DFT results

Q: What does r2SCAN give for TaCoB2 (Pnma)?
A: The colour CIELAB (L*) is 75, the colour CIELAB (a*) is 2, the colour CIELAB (b*) is 3 and the colour CIELAB (C*) is 4.

Task: estimate the r2SCAN result for monoclinic La$_{4}$CoAg (C2/c, No. 15).
Answer: electrons per atom (filled shells, Ag 4d) 9.7 and band centre from the Fermi level (filled shells, Ag 4d) -5.15 eV

Q: What does r2SCAN give for CaCu5-type GdFe$_{5}$?
A: The volume is 15.1 Å³ per atom.
In the lab, GdFe5 (P6/mmm) shows a volume of 14.36 Å³/atom (diffraction).

Task: estimate the r2SCAN result for tetragonal LaCuAl$_{2}$Si (I4mm, No. 107).
Answer: mean Bader charge (La) 1.41 e, mean Bader charge (Cu) -1.96 e, mean Bader charge (Al) 1.25 e and mean Bader charge (Si) -1.94 e

Q: What does r2SCAN give for monoclinic IrPd$_{3}$Sn$_{4}$ (Pm, No. 6)?
A: The elastic constant (C44) is 52.3 GPa, the elastic constant (C55) is 76.5 GPa, the elastic constant (C66) is 83.4 GPa, the elastic constant (C15) is 1.1 GPa, the elastic constant (C25) is -3.7 GPa and the elastic constant (C35) is 1.5 GPa.

Q: What does r2SCAN shifted to the HSE06 gap + spin-orbit coupling give for monoclinic K$_{3}$Na$_{2}$NpO$_{6}$ (C2/m, No. 12)?
A: The onset of direct absorption at 1 per μm is 3.00 eV, the theoretical onset above band gap is 0.04 eV, the onset of direct absorption at 10 per μm is 4.67 eV, the direct absorption at 589 nm is 0.00 per μm and the efficiency of an ideal solar cell 0.5 μm thick by direct absorption is 3.3 %.

Task: estimate the r2SCAN result for ScNiAl3 (Pnma).
Answer: interband ε2 (0.5 eV) 76, interband ε2 (0.75 eV) 41, interband ε2 (1 eV) 32, interband ε2 (1.25 eV) 27, interband ε2 (1.5 eV) 26 and interband ε2 (2 eV) 18

Q: What does r2SCAN give for tetragonal Ta$_{4}$NbRu$_{3}$ (P4/mmm, No. 123)?
A: The shear modulus is 101 GPa, the Young's modulus is 267 GPa, the Poisson ratio is 0.32, the density is 14.4 g/cm³, the hydrostatic bulk modulus is 253 GPa and the universal anisotropy index is 0.07.

Task: estimate the r2SCAN result for orthorhombic Ti$_{2}$Ru (Cmcm, No. 63).
Answer: states at the Fermi level 0.73 per eV per atom

Task: estimate the r2SCAN result for BaIr2Si2 (I4/mmm).
Answer: mean Bader basin volume (Ba) 25.4 Å³, mean Bader basin volume (Ir) 23.2 Å³ and mean Bader basin volume (Si) 15.4 Å³

Task: estimate the r2SCAN result for trigonal strontium digermanide.
Answer: colour CIELAB (L*) 74, colour CIELAB (a*) 0.00, colour CIELAB (b*) 0.00 and colour CIELAB (C*) 1

Q: What does r2SCAN+U give for monoclinic SrBiMnSbO$_{6}$ (Pc, No. 7)?
A: The hole mass (at 12° from [10−1]) is 5.3 m_e, the hole mass (along b) is 6.0 m_e and the hole mass (at 24° from [101]) is 11 m_e.